First-principles data

## Re3S4Cl (space group P-1, no. 2), atomically thin sheet, 1-layer-thick film
GGA-PBE results
theoretical smallest direct gap: 1.569 eV

## (11-20) Ga4AlSb5 surface (space group R3m, no. 160), film 4.3 angstroms in thickness
PBE0 results
theoretical smallest direct gap: 2.525 eV
experimental value: Al0.2Ga0.8Sb (alloy, F-43m): band gap 0.94 eV (300 K, cast ingot, p-type 8.6e17 to 2.8e18 cm-3, optical)

## (0 1 0) B4N3P surface (space group Cm, no. 8), film 6.8 angstroms in thickness
HSE06@PBE results
theoretical smallest direct gap: 2.938 eV

## Cd2MgSeTe2 (space group P3m1, no. 156)
HSE06@PBE results
theoretical smallest direct gap: 1.153 eV

## (10-10) wurtzite indium antimonide surface, film 8.1 angstroms in thickness
WC results
theoretical smallest direct gap: 0.726 eV
experimental value: bulk InSb (ZnS type, F-43m): band gap 0.17 eV (298 K)

## ZnSe (zinc selenide), thin film exposing the (110) face, thickness ~8 Å, Te replacing the outermost Se atoms
DFT-LDA results
theoretical smallest direct gap: 1.535 eV

## (1 0 0) SnGeO4 surface (space group Cmmm, no. 65), film 16.3 angstroms in thickness
r²SCAN results
theoretical smallest direct gap: 0.990 eV

## WMoO6 (space group Pmn2_1, no. 31)
HSE06@PBE results
theoretical smallest direct gap: 3.900 eV

## InS (space group C2/m), sheet, 3 layers
HSE06@PBE results
theoretical smallest direct gap: 2.552 eV
experimental value: bulk InS (Pnnm): smallest direct gap 2.45 eV (single crystal, 290 K, electroreflectance)

## InAl2Sb3 (space group Imm2, no. 44)
HSE06@PBE results
theoretical smallest direct gap: 1.440 eV

## CaHF (calcium hydride fluoride) (space group F-43m, no. 216)
HSE06@PBE results
theoretical smallest direct gap: 6.561 eV

## YF3 (yttrium fluoride) (space group P-3m1, no. 164)
GGA-PBE results
theoretical smallest direct gap: 7.816 eV

## (11-20) MgZnO2 surface (space group P3m1, no. 156), film 6.6 angstroms in thickness
PBE0@PBE results
theoretical smallest direct gap: 4.684 eV
experimental value: MgZnO2 (alloy, P63mc): band gap 4.5 eV (film)

## (1 0 0) HfWO4 surface (space group P2_1, no. 4), film 5.0 angstroms in thickness
GGA-PBE results
theoretical smallest direct gap: 0.582 eV

## (0 0 1) TiGe2O6 surface (space group C2, no. 5), film 11.7 angstroms in thickness
GGA-PBE results
theoretical smallest direct gap: 4.039 eV

## SrCl2 (strontium chloride) (space group Pnnm, no. 58), (0 1 0) surface plane, film 10.0 angstroms in thickness
HSE06@PBE results
theoretical smallest direct gap: 6.424 eV
experimental value: bulk SrCl2 (Fm-3m): band gap 7.5 eV

## Hf2ZrS6 (space group C2/m, no. 12), atomically thin sheet, 1-layer-thick film
DFT-LDA results
theoretical smallest direct gap: 1.139 eV

## MgCdAsCl (space group P3m1), (11-20) surface, 6.6 Å film
GGA-PBEsol results
theoretical smallest direct gap: 0.742 eV

## (11-20) B3BiAsSb surface (space group P3m1, no. 156), film 7.3 angstroms in thickness
HSE results
theoretical smallest direct gap: 1.278 eV

## SrCaTi2O6 (space group I-42m, no. 121)
GGA-PBEsol results
theoretical smallest direct gap: 2.244 eV

## ScInN2 (space group P3m1, no. 156)
GGA-PBE results
theoretical smallest direct gap: 1.519 eV

## Sn3SSe5 (space group P31m, no. 157), atomically thin sheet, 2-layer stack
PBE0@PBE results
theoretical smallest direct gap: 2.368 eV
experimental value: bulk Sn3SSe5 (alloy, P-3m1): optical gap 1.41 eV (300 K, piezoreflectance)

## rock-salt ZnO (space group Fm-3m), (001) surface, 4.3 Å film
GGA-PBE results
theoretical smallest direct gap: 2.318 eV
experimental value: bulk ZnO (P63mc): band gap 3.37 eV (300 K)

## Bi3SbSe2Te4 (space group Pm, no. 6), atomically thin sheet, 1-layer-thick film
HSE06@PBE results
theoretical smallest direct gap: 1.600 eV